{"compound": "YAgS2", "space_group": "P3m1, trigonal", "method": "PBEsol", "average volume per atom [A^3/atom]": 22}
{"compound": "NbPd8", "space_group": "I4/mmm, tetragonal", "method": "r2SCAN", "average volume per atom [A^3/atom]": 15}
{"compound": "CrGaSe3", "space_group": "Cmc2_1, orthorhombic", "method": "rev-vdW-DF2", "average volume per atom [A^3/atom]": 22, "measured": "CrGaSe3 (Pnma): volume = 23.41 Å³/atom (diffraction)"}
{"compound": "In4GeS3", "space_group": "Pmmn, orthorhombic", "method": "PBEsol", "average volume per atom [A^3/atom]": 26}
{"compound": "NaLiMgCoF6", "space_group": "R3, rhombohedral", "method": "mBEEF", "remark": "doubtful: the cell isn't fully relaxed", "average volume per atom [A^3/atom]": 11}
{"compound": "K2NiF4-type potassium tetrafluorocobaltate(II)", "method": "PET-OMat-S (machine-learned potential)", "average volume per atom [A^3/atom]": 16}
{"compound": "delafossite copper aluminum oxide", "space_group": "R-3m, rhombohedral", "method": "r2SCAN+D3(BJ)", "average volume per atom [A^3/atom]": 10, "measured": "volume = 10.04 Å³/atom (diffraction)"}
{"compound": "Cu2Al3", "space_group": "P-3m1, trigonal", "method": "r2SCAN", "average volume per atom [A^3/atom]": 15}
{"compound": "MgCdS2", "space_group": "R3m", "method": "r2SCAN+D3(BJ)-ATM", "average volume per atom [A^3/atom]": 24}
{"compound": "SrLiBiTe3", "space_group": "P21/m", "method": "PBEsol", "average volume per atom [A^3/atom]": 32}
{"compound": "FeCoZn", "space_group": "I4mm, tetragonal", "method": "r2SCAN", "average volume per atom [A^3/atom]": 12}
{"compound": "LaSc2Ga4", "space_group": "Immm, orthorhombic", "method": "r2SCAN", "average volume per atom [A^3/atom]": 22}
{"compound": "CsInF3", "space_group": "R-3, rhombohedral", "method": "r2SCAN", "average volume per atom [A^3/atom]": 21}
{"compound": "InGaSSe2", "space_group": "R3m", "method": "vdW-DF2", "average volume per atom [A^3/atom]": 28}
{"compound": "Pb2CdSnTe4", "space_group": "P4/mmm, tetragonal", "method": "PBEsol", "average volume per atom [A^3/atom]": 31}
{"compound": "HfNb2P", "space_group": "Cmcm, orthorhombic", "method": "r2SCAN", "average volume per atom [A^3/atom]": 17}